| crystal | symmetry | case | functional | volume per atom [Å3/atom] | experiment |
|---|---|---|---|---|---|
| Zr3Mn2 | I4/mmm | no spin | r2SCAN | 17.6 | - |
| CrOF | P42/m | - | r2SCAN+U | 10.6 | - |
| Co3Sc2F15 | P2/m | - | r2SCAN+U | 15.3 | - |
| Mg2CrN3 | Cmc21, orthorhombic | - | r2SCAN | 11.7 | - |
| YbGa4 | C2/m, monoclinic | - | r2SCAN | 19.3 | volume 19.96 Å³/atom (293 K, diffraction) |
| Tm2Pd4SnSb | R-3m, rhombohedral | - | PBE | 19.3 | - |
| K2NiCl6 | P63mc, hexagonal | - | r2SCAN+rVV10 | 23.5 | - |
| MnCu2Zn | P4/mmm, tetragonal | - | r2SCAN | 12.9 | - |
| CsMnPd3As2 | Pnma | - | r2SCAN+rVV10 | 21.6 | - |
| YAuPb | Pnma, orthorhombic | nonmagnetic calculation | r2SCAN | 24.5 | YAuPb (F-43m): volume 25.39 Å³/atom (diffraction) |
| Pt3Bi | Pm-3m, cubic | - | r2SCAN | 17.8 | - |
| CaYRh4Ge4 | P4/mmm, tetragonal | - | r2SCAN | 17.6 | - |